Computed values

PBE+D3 gives LiGaSe2 (Pna21) a volume per atom of 22.9 Å³ per atom. Experimentally, it has a volume of 22.98 Å³/atom (diffraction).
BLYP gives CsCl-type cesium bromide (#221) a formation enthalpy of -1.81 eV atom⁻¹. Experimentally, it has a formation enthalpy of -2.11 eV/atom (single crystal, 298 K).
r2SCAN gives tetragonal barium titanium oxide a calculated band-gap energy of 2.23 eV. As measured, it has a band gap of 3.3 eV (perovskite, approximate).
PBE gives orthorhombic CuGeO3 (Pmma) (remark: of the electrons alone, at long wavelengths) an index of refraction of 2.27 and a birefringence magnitude of 0.931.
PBE0 predicts that monoclinic CsLaP4O12 (#4) has a calculated minimum direct energy gap of 7.94 eV.
r²SCAN+D4 predicts that orthorhombic calcium chloride (#58) has a formation enthalpy of -2.79 eV atom⁻¹. In experiments on it, the formation enthalpy is -795.1 kJ/mol (298 K, Kubaschewski thermochemical tables).
rVV10 gives filled skutterudite CeRu4Sb12 a B0 of 87 GPa. Measurements on CeRu4Sb12 (Im-3) find a bulk modulus of 96.6 GPa (filled skutterudite, single crystal, 4.2 K, ultrasonic phase comparison).
PET-OMat (a learned potential that was trained on PBE), at its own relaxed structure and not DFT's predicts that CaAl4O7 (C2/c) has a formation enthalpy of -3.06 eV atom⁻¹. In experiments on it, the formation enthalpy is -4026 kJ/mol (298 K, Barin's thermochemical tables).
HSE06+D3 gives phenacite (beryllium silicate) a high-frequency dielectric constant ε∞ of 2.71.
B3LYP gives Sr2YbNbO6 (P21/c) a volume per atom of 14.1 Å³ per atom. When it is measured, the volume is 13.83 Å³/atom (295 K, diffraction).
PBE+D3 predicts that mullite-type Bi2Fe4O9 (remark: D3 may have made this false; in its own antiferromagnetic order) has a net magnetization of 0.00 μ_B/atom.
LAK gives half-Heusler MnNiSb (#216) a volume per atom of 18.0 Å³ per atom. When it is measured, the volume is 17.23 Å³/atom (diffraction).